DFT results

At the r2SCAN level, La4Ni (I4/m) shows a color coordinate L* of 84, a CIELAB a* of -1, a color parameter b* of 1 and a chroma in the CIE L*a*b* colour space of 2.
At the r²SCAN with spin–orbit coupling level, TlOBr (Pmmn, No. 59) shows a bandgap (r2SCAN, SOC included) of 0.96 eV.
According to HSE06, hydrogen fluoride (Cmcm, No. 63) has a calculated minimum direct band gap of 9.77 eV and a calculated E_gap with SO coupling of 9.77 eV.
At the r²SCAN+U level, Ba₂PuTcO₆ (Fm3̄m, No. 225) shows a minimum Tc–O interatomic distance of 2.02 Å, a minimum Pu–O interatomic distance of 2.21 Å and a minimum Ba–O interatomic distance of 2.99 Å.
At the r²SCAN+rVV10 level, Cs2CeNdS4 (P-3m1) shows an average Bader volume per Cs atom of 36.8 Å³, an average Bader volume per Ce atom of 20.7 Å³, an average Bader volume per Nd atom of 19.6 Å³ and an average Bader volume per S atom of 33.7 Å³.
According to r²SCAN+rVV10, CdIn₄I₆ (P4/mnc, No. 128) has a mean atomic volume of 35.5 A^3/atom. Measurements on it find a volume of 36.39 Å³/atom (diffraction).
According to r²SCAN+rVV10, kermesite (antimony oxysulfide) (P1̄, No. 2) has a calculated hydrostatic deformation potential of the lowest direct gap (dE/d ln V) of 1.17 eV and a hydrostatic bulk modulus of 23.2 GPa.
According to r2SCAN, PuP₅ (P2₁/m, No. 11) has a mh* (8° from a) of 0.90 m_e, a hole mass along the b-axis of 2.2 m_e and a hole effective mass at 8° from the normal to the ab plane of 2.7 m_e.
According to r2SCAN, SmPt₂Si₂ (P4/nmm, No. 129) has a mean atomic volume of 17.5 A^3/atom.
At the r2SCAN level, La₃Rh₂Cu₂Si₄ (Immm, No. 71) shows a modulus of rigidity of 65.4 GPa, a Young's modulus E of 164 GPa, a Poisson's ratio (μ) of 0.26, a ρ_calc of 6.70 g/cc, a hydrostatic bulk modulus of 112 GPa and a universal anisotropy index (5G_V/GR + KV/KR − 6) of 0.14.
According to r2SCAN, Y2MgCu9 (R-3m) has a 4d-projected electron count per Y site in the occupied bands of 2.5, an occupied Y 4d band centre relative to EF of -2.51 eV, a 3d-projected electron count per Cu site in the occupied bands of 9.8 and an occupied Cu 3d band centre relative to EF of -3.22 eV.
According to r²SCAN+rVV10 shifted to the HSE06 gap, C₁₄H₁₄O₃S (P1̄, No. 2) has a refractive index n (λ → ∞) of 1.82, a clamped-ion dielectric permittivity ε(∞) of 3.31, a real refractive index (589 nm) of 1.90, a birefringence in the long-wavelength limit of 0.460, a birefringence at a wavelength of 589 nm of 0.607 and an Abbe number Vd of 11.
According to r²SCAN+rVV10, Tl₂Cr₂TaSe₆ (C2/m, No. 12) has an E_form of -0.71 eV per atom.
According to r²SCAN shifted to the HSE06 gap, Li₄CuTeO₆ (C2, No. 5) has a refractive index n (λ → ∞) of 1.79, a clamped-ion dielectric permittivity ε(∞) of 3.21, a real refractive index (589 nm) of 1.81, a birefringence in the long-wavelength limit of 0.090, a birefringence at a wavelength of 589 nm of 0.102 and an Abbe number Vd of 45.
At the r2SCAN level, CoPd₂Al₈ (C2/m, No. 12) shows a ⟨q_Bader⟩(Co) of -4.19 e, a ⟨q_Bader⟩(Pd) of -2.94 e and a ⟨q_Bader⟩(Al) of 1.26 e.
According to r2SCAN, fluorite-type gadolinium dihydride has a D(EF) of 0.23 per eV per atom.
At the r2SCAN level, Ti₃IrAl₂N (Fd3̄m, No. 227) shows an optical reflectivity R at 450 nm of 45 %, an optical reflectivity R at 550 nm of 49 %, an optical reflectivity R at 633 nm of 55 % and an optical reflectivity R at 650 nm of 56 %.
At the r2SCAN level, YZr₂Al₆ (P6/mmm, No. 191) shows an ε1 at 633 nm of 5.8 and an imaginary part of the dielectric constant at a wavelength of 633 nm of 19.
At the r2SCAN level, CuAg₂In₂ (C2/c, No. 15) shows an average Bader volume per Cu atom of 13.8 Å³, an average Bader volume per Ag atom of 19.0 Å³ and an average Bader volume per In atom of 20.8 Å³.
At the r2SCAN level, MgIn4Sn4 (I4/mmm) shows a 5s-projected electron count per In site in the occupied bands of 1.4, an occupied In 5s band centre relative to EF of -4.48 eV, a 5p-projected electron count per In site in the occupied bands of 1.7, an occupied In 5p band centre relative to EF of -3.90 eV, a 5s-projected electron count per Sn site in the occupied bands of 1.6 and an occupied Sn 5s band centre relative to EF of -6.59 eV.
At the r²SCAN+U level, Ag₂CuO₂ (Immm, No. 71) shows an E_form of -0.39 eV per atom.
At the r2SCAN level, Ti2MnIr2AuGa2 (Pmm2) shows a stiffness coefficient c44 of 69.4 GPa, a stiffness coefficient c55 of 91.1 GPa and a stiffness coefficient c66 of 110 GPa.
According to r2SCAN, CuInHfSe₃ (P2₁/m, No. 11) has a 3d-projected electron count per Cu site in the occupied bands of 9.7, an occupied Cu 3d band center relative to the valence band maximum of -2.47 eV, a 5s-projected electron count per In site in the occupied bands of 1.9, an occupied In 5s band center relative to the valence band maximum of -3.50 eV, a 5p-projected electron count per In site in the occupied bands of 0.9 and a 5d-projected electron count per Hf site in the occupied bands of 2.7.
According to r2SCAN, Rb3IrH6 (Fm-3m) has a spin-orbit-corrected cohesive energy E_coh of 2.71 eV per atom.